inverse spinel NiGa2O4 (space group P4122, #91) / r2SCAN+U / ω_max: 732 1/cm / mean vibrational frequency: 382 1/cm / ΘD from the first moment of the phonon DOS: 733 K / largest phonon band gap: 15 1/cm / zero-point energy: 71.1 meV atom⁻¹ / specific heat at constant volume at 298 K: 0.496 kJ/(kg K)
Pb15TiO17 (space group Pmm2) / r2SCAN+rVV10 / ω_max: 846 1/cm / highest zone-center longitudinal optical phonon frequency: 791 1/cm / mean vibrational frequency: 236 1/cm / ΘD from the first moment of the phonon DOS: 452 K / largest phonon band gap: 102 1/cm / zero-point energy: 43.9 meV atom⁻¹
Mg2(SO3)(SO4) (space group P-1) / DFT-r2SCAN / ω_max: 1299 1/cm / highest zone-center longitudinal optical phonon frequency: 1299 1/cm / mean vibrational frequency: 481 1/cm / ΘD from the first moment of the phonon DOS: 924 K / largest phonon band gap: 138 1/cm / zero-point energy: 89.5 meV atom⁻¹
orthorhombic La7GdO12 (space group I212121, #24) / DFT-r2SCAN / ω_max: 541 1/cm / highest zone-center longitudinal optical phonon frequency: 536 1/cm / mean vibrational frequency: 257 1/cm / ΘD from the first moment of the phonon DOS: 493 K / largest phonon band gap: 70 1/cm / zero-point energy: 47.8 meV atom⁻¹
hexagonal Zr2InN (space group P63/mmc, #194) / DFT-r2SCAN / ω_max: 515 1/cm / mean vibrational frequency: 237 1/cm / ΘD from the first moment of the phonon DOS: 455 K / largest phonon band gap: 170 1/cm / zero-point energy: 44.1 meV atom⁻¹ / specific heat at constant volume at 298 K: 0.281 kJ/(kg K)
rhombohedral Y3BiS6 (space group R-3, #148) / r2SCAN+rVV10 / ω_max: 346 1/cm / highest zone-center longitudinal optical phonon frequency: 346 1/cm / mean vibrational frequency: 184 1/cm / ΘD from the first moment of the phonon DOS: 353 K / largest phonon band gap: 0 1/cm / zero-point energy: 34.2 meV atom⁻¹
orthorhombic Ba2Cu2O5 (space group Pna21, #33) / DFT-r2SCAN / ω_max: 684 1/cm / highest zone-center longitudinal optical phonon frequency: 684 1/cm / mean vibrational frequency: 305 1/cm / ΘD from the first moment of the phonon DOS: 586 K / largest phonon band gap: 58 1/cm / zero-point energy: 56.8 meV atom⁻¹
ZrSi2-type HfGe2 / DFT-r2SCAN / ω_max: 246 1/cm / mean vibrational frequency: 154 1/cm / ΘD from the first moment of the phonon DOS: 296 K / largest phonon band gap: 0 1/cm / zero-point energy: 28.7 meV atom⁻¹ / specific heat at constant volume at 298 K: 0.220 kJ/(kg K)
tetragonal KNaGdTaO5 (space group P4/nmm, #129) / DFT-r2SCAN / ω_max: 843 1/cm / highest zone-center longitudinal optical phonon frequency: 842 1/cm / mean vibrational frequency: 307 1/cm / ΘD from the first moment of the phonon DOS: 590 K / largest phonon band gap: 44 1/cm / zero-point energy: 57.2 meV atom⁻¹
trigonal InSb3F18 (space group P-3c1, #165) / r2SCAN+rVV10 / ω_max: 728 1/cm / mean vibrational frequency: 308 1/cm / ΘD from the first moment of the phonon DOS: 591 K / largest phonon band gap: 70 1/cm / zero-point energy: 57.3 meV atom⁻¹ / specific heat at constant volume at 298 K: 0.537 kJ/(kg K)
orthorhombic KSCN (space group Pbcm, #57) / DFT-r2SCAN / ω_max: 2099 1/cm / highest zone-center longitudinal optical phonon frequency: 2099 1/cm / mean vibrational frequency: 396 1/cm / ΘD from the first moment of the phonon DOS: 760 K / largest phonon band gap: 1279 1/cm / zero-point energy: 73.6 meV atom⁻¹
α-Ca3N2 / DFT-r2SCAN / ω_max: 518 1/cm / highest zone-center longitudinal optical phonon frequency: 518 1/cm / mean vibrational frequency: 273 1/cm / ΘD from the first moment of the phonon DOS: 523 K / largest phonon band gap: 0 1/cm / zero-point energy: 50.7 meV atom⁻¹
Hf (space group P63/mmc) / DFT-r2SCAN / ω_max: 133 1/cm / mean vibrational frequency: 94 1/cm / ΘD from the first moment of the phonon DOS: 181 K / largest phonon band gap: 0 1/cm / zero-point energy: 17.6 meV atom⁻¹ / specific heat at constant volume at 298 K: 0.137 kJ/(kg K); vs experimental value: Hf (phase not stated): Debye temperature = 252 K (mostly from low-temperature calorimetry)
orthorhombic KPdZrF7 (space group Pnna, #52) / DFT-r2SCAN / ω_max: 588 1/cm / mean vibrational frequency: 250 1/cm / ΘD from the first moment of the phonon DOS: 480 K / largest phonon band gap: 0 1/cm / zero-point energy: 46.6 meV atom⁻¹ / specific heat at constant volume at 298 K: 0.582 kJ/(kg K)
orthorhombic C4H14F5N2Sc (space group Ibam, #72) / r2SCAN+rVV10 / ω_max: 3492 1/cm / highest zone-center longitudinal optical phonon frequency: 3492 1/cm / mean vibrational frequency: 1178 1/cm / ΘD from the first moment of the phonon DOS: 2260 K / largest phonon band gap: 1305 1/cm / zero-point energy: 219.1 meV atom⁻¹
monoclinic La2MnVO6 (space group P21/c, #14) / r2SCAN+U / ω_max: 633 1/cm / highest zone-center longitudinal optical phonon frequency: 620 1/cm / mean vibrational frequency: 296 1/cm / ΘD from the first moment of the phonon DOS: 567 K / largest phonon band gap: 0 1/cm / zero-point energy: 55.0 meV atom⁻¹
monoclinic GdCu2O4 (space group C2/c, #15) / DFT-r2SCAN / ω_max: 647 1/cm / mean vibrational frequency: 340 1/cm / ΘD from the first moment of the phonon DOS: 653 K / largest phonon band gap: 0 1/cm / zero-point energy: 63.3 meV atom⁻¹ / specific heat at constant volume at 298 K: 0.392 kJ/(kg K)
monoclinic Na2TcBr6 (space group P21/c, #14) / r2SCAN+rVV10 / ω_max: 262 1/cm / highest zone-center longitudinal optical phonon frequency: 255 1/cm / mean vibrational frequency: 119 1/cm / ΘD from the first moment of the phonon DOS: 229 K / largest phonon band gap: 23 1/cm / zero-point energy: 22.2 meV atom⁻¹
monoclinic CsAsF4 (space group P21, #4) / DFT-r2SCAN / ω_max: 654 1/cm / highest zone-center longitudinal optical phonon frequency: 652 1/cm / mean vibrational frequency: 222 1/cm / ΘD from the first moment of the phonon DOS: 426 K / largest phonon band gap: 84 1/cm / zero-point energy: 41.3 meV atom⁻¹
monoclinic Rb2(NH3)2C2 (space group C2/m, #12) / DFT-r2SCAN / ω_max: 3320 1/cm / mean vibrational frequency: 1011 1/cm / ΘD from the first moment of the phonon DOS: 1940 K / largest phonon band gap: 1279 1/cm / zero-point energy: 188.1 meV atom⁻¹ / specific heat at constant volume at 298 K: 0.715 kJ/(kg K)
half-Heusler MnPtSn (space group F-43m, #216) / DFT-r2SCAN / ω_max: 196 1/cm / mean vibrational frequency: 134 1/cm / ΘD from the first moment of the phonon DOS: 257 K / largest phonon band gap: 0 1/cm / zero-point energy: 24.9 meV atom⁻¹ / specific heat at constant volume at 298 K: 0.195 kJ/(kg K)
cubic Ba2AuScO6 (space group Fm-3m, #225) / DFT-r2SCAN / ω_max: 737 1/cm / mean vibrational frequency: 300 1/cm / ΘD from the first moment of the phonon DOS: 576 K / largest phonon band gap: 168 1/cm / zero-point energy: 55.9 meV atom⁻¹ / specific heat at constant volume at 298 K: 0.333 kJ/(kg K)
BaNd2Mn2O7 (space group I4/mmm) / r2SCAN+U (remark: has imaginary modes; may be too low, without LO-TO splitting) / ω_max: 605 1/cm
β′-AgZn (space group Pm-3m, #221) / DFT-r2SCAN / ω_max: 182 1/cm / mean vibrational frequency: 112 1/cm / ΘD from the first moment of the phonon DOS: 215 K / largest phonon band gap: 0 1/cm / zero-point energy: 20.8 meV atom⁻¹ / specific heat at constant volume at 298 K: 0.280 kJ/(kg K); vs experimental value: Debye temperature = 217.1 K (polycrystal, calorimetric, adiabatic calorimetry)
rock-salt SrO (space group Fm-3m) / DFT-r2SCAN / ω_max: 470 1/cm / highest zone-center longitudinal optical phonon frequency: 470 1/cm / mean vibrational frequency: 223 1/cm / ΘD from the first moment of the phonon DOS: 427 K / largest phonon band gap: 0 1/cm / zero-point energy: 41.4 meV atom⁻¹; vs experimental value: zone-centre LO phonon = 487 cm⁻¹ (cubic), Debye temperature = 438.1 K (rock salt, 298 K, from elastic constants, Hill average of single-crystal elastic constants, ultrasonic pulse)
rhombohedral AlCr3VS8 (space group R3m, #160) / DFT-r2SCAN / ω_max: 458 1/cm / highest zone-center longitudinal optical phonon frequency: 451 1/cm / mean vibrational frequency: 261 1/cm / ΘD from the first moment of the phonon DOS: 500 K / largest phonon band gap: 11 1/cm / zero-point energy: 48.5 meV atom⁻¹
monoclinic Ba3OSe2 (space group C2/c, #15) / r2SCAN+rVV10 / ω_max: 422 1/cm / highest zone-center longitudinal optical phonon frequency: 422 1/cm / mean vibrational frequency: 128 1/cm / ΘD from the first moment of the phonon DOS: 246 K / largest phonon band gap: 78 1/cm / zero-point energy: 23.8 meV atom⁻¹
monoclinic Na5InS4 (space group P21/m, #11) / DFT-r2SCAN / ω_max: 342 1/cm / highest zone-center longitudinal optical phonon frequency: 342 1/cm / mean vibrational frequency: 172 1/cm / ΘD from the first moment of the phonon DOS: 330 K / largest phonon band gap: 0 1/cm / zero-point energy: 32.0 meV atom⁻¹
monoclinic C8H4K2O4 (space group P21/c, #14) / r2SCAN+rVV10 / ω_max: 3183 1/cm / mean vibrational frequency: 883 1/cm / ΘD from the first moment of the phonon DOS: 1693 K / largest phonon band gap: 1506 1/cm / zero-point energy: 164.1 meV atom⁻¹ / specific heat at constant volume at 298 K: 0.882 kJ/(kg K)
PtF4 (space group Fdd2) / DFT-r2SCAN / ω_max: 688 1/cm / highest zone-center longitudinal optical phonon frequency: 688 1/cm / mean vibrational frequency: 318 1/cm / ΘD from the first moment of the phonon DOS: 610 K / largest phonon band gap: 101 1/cm / zero-point energy: 59.1 meV atom⁻¹
La5Pt2O12 (space group C2/m) / DFT-r2SCAN (remark: may be too low, without LO-TO splitting) / ω_max: 639 1/cm
cubic Ba2MnZrO6 (space group Fm-3m, #225) / r2SCAN+U / ω_max: 742 1/cm / mean vibrational frequency: 315 1/cm / ΘD from the first moment of the phonon DOS: 604 K / largest phonon band gap: 125 1/cm / zero-point energy: 58.6 meV atom⁻¹ / specific heat at constant volume at 298 K: 0.390 kJ/(kg K)